Formula	Space group	Case	Theory	Remark	Result	experiment
wurtzite BAs	P63mc	-	r2SCAN+D3(BJ)	-	average volume per atom 14 A^3/atom	BAs (F-43m): volume 13.63 Å³/atom (diffraction)
NaO	P4_2/mmc	-	GGA-PBEsol	-	lowest optical-branch frequency at the BZ center (negative for an imaginary mode) -780.1 1/cm	-
α-cristobalite SiO2	P41212	-	BKS (force field)	-	relative energy vs. the P43212 polymorph 0.00 meV/atom	-
KLaTi2O6	Amm2	-	mBJ	-	conduction-band effective mass 1.31 m_e	-
In3GaTe2Se2	Cm	-	PBE+D3(BJ)	doubtful: the gap is so narrow that the bands may be inverted	direction-averaged hole mass m_h (harmonic mean) 0.121 m_e	-
Ca3PtVO6	R-3c	-	r²SCAN	-	magnetic moment 0.0 μB per atom	-
W2Mo2Se3STe4	-	sheet, +1.5% biaxial strain in its plane	Stillinger-Weber (force field)	-	ΔE vs. the undeformed cell 5.395 meV/atom; avg. in-plane σ_2D (tension > 0) 1.657 N/m	-
Cs2AuMnCl6	P-3m1	at 6 gigapascals	RPBE	-	magnetic moment 0.4 μB per atom	-
BaSrCrO4	Pna2_1	-	PBE+U	-	lattice parameter a 7.393 Å; lattice constant b 10.91 Å; c lattice constant 5.894 Å	-
ZrO2	-	2D sheet	optB88-vdW	-	ionization energy 8.1 eV	-
Sc2Zn2CP2	P-6m2	-	GGA-PBE	-	D(E_F) 0.199 states/eV per atom	-
MoAg	Cmmm	-	LDA	-	enthalpy of formation 0.4 eV atom⁻¹	-
Au2Ag3Pd3In2	Pm	Pm chemical order, 42% hetero-pairs	GGA-PBE	doubtful: it includes the strain energy of another functional's geometry	energy relative to the Pm ordering with 67% unlike pairs -35.49 meV/atom	-
2H-WSe2	P63/mmc	+2% biaxial strain in the (0001) plane, other dimensions held	rev-vdW-DF2	-	calculated E_gap 1.0 eV	WSe2 (P63/mmc): band gap 1.2 eV (n-type)
Ga7P6As	R3m	applied [0001]–[1-100] shear of +4.5%	GFN1-xTB (tight binding)	-	ΔE vs. the undeformed cell 4.963 meV/atom; shear stress σ_s 1.577 GPa	-
Nowotny–Juza LiZnP	-	under uniaxial strain of +0.5% in the [001] direction	GGA-PBEsol	-	average volume per atom 15 A^3/atom	unstrained LiZnP (F-43m): volume 16.08 Å³/atom (diffraction)